At the DFT-r2SCAN level, CuFeSe2 (I-42d) shows a largest atomic moment of 3.43 μB, a magnetisation of 0.00 T and a lead of parallel spins over the best other order of -344 meV per magnetic atom.
When Fe3Ge (Pm-3m) is measured, the ordered moment is 2.2 μB (for Fe, magnetization and Mossbauer spectroscopy) and the saturation moment per atom is 1.65 μB (cubic L1_2 (ε1), 0 K). At the DFT-PBE level, L12 Fe3Ge shows a largest atomic moment of 2.20 μB, a magnetisation of 1.55 T, a size of the spin polarisation at Fermi level of 56 % and a lead of parallel spins over the best other order of 115 meV per magnetic atom.
At the DFT-r2SCAN level, FeSc2H2 (I4/mmm, #139) shows a largest atomic moment of 2.73 μB, a magnetisation of 0.00 T, a size of the spin polarisation at Fermi level of 0.0 % and a lead of parallel spins over the best other order of -30 meV per magnetic atom.
According to DFT-PBE, L21 AlCrMn2 has a largest atomic moment of 0.99 μB, a magnetisation of 0.26 T and a size of the spin polarisation at Fermi level of 87 %.
According to DFT-r2SCAN, CoNbB (Pnma, #62) (remark: the magnetic order is undecided) has a largest atomic moment of 0.33 μB, a magnetisation of 0.13 T, a size of the spin polarisation at Fermi level of 12 % and a lead of parallel spins over the best other order of 1 meV per magnetic atom.
According to DFT-r2SCAN, MoRuGe (Pnma) has a largest atomic moment of 0.87 μB, a magnetisation of 0.00 T, a size of the spin polarisation at Fermi level of 0.0 % and a lead of parallel spins over the best other order of -26 meV per magnetic atom.
At the DFT-r2SCAN level, Fe2KAsSe (Amm2, #38) shows a largest atomic moment of 3.04 μB, a magnetisation of 0.00 T and a lead of parallel spins over the best other order of -231 meV per magnetic atom.
According to DFT-r2SCAN, Sc2MgIn (Fm-3m) has a largest atomic moment of 0.24 μB, a magnetisation of 0.00 T, a size of the spin polarisation at Fermi level of 0.0 % and a lead of parallel spins over the best other order of -6 meV per magnetic atom.